Computed values

crystal & symmetry & functional & result & experiment \\
\hline
TiAl$_2$MgO$_6$ & R3, rhombohedral & r2SCAN+U & calculated band gap 3.92 eV & - \\
Be$_3$Zn$_2$O$_5$ & Cmc2$_1$, orthorhombic & r2SCAN+rVV10 & shear modulus 96 GPa; Young's modulus 247 GPa & - \\
BiLi$_7$S$_2$(110) slab & P4$_1$2$_1$2, tetragonal & r2SCAN+rVV10 & surface energy 0.66 J/m2 & - \\
Sn$_5$O$_{25}$As$_6$ & R-3, rhombohedral & r2SCAN meta-GGA & shear modulus 29 GPa; Young's modulus 70 GPa & - \\
VRb$_3$Se$_4$(111) slab & Pnma, orthorhombic & r2SCAN+rVV10 & surface energy 0.30 J/m2 & - \\
ordered GaTe$_{0.5}$Se$_{0.5}$ & Pmma, orthorhombic & HSE06+D3 & calculated band gap 0.92 eV & GaTe0.5Se0.5 (alloy, monoclinic, C2/m): band gap 1.8 eV (nanostructure, photoluminescence) \\
Ti3Ge & I4/mmm & r2SCAN meta-GGA & net moment 0.00 μB/atom & - \\
WTa$_4$Ge$_3$(001) slab & I4/mcm, tetragonal & r2SCAN meta-GGA & work function 4.18 eV & - \\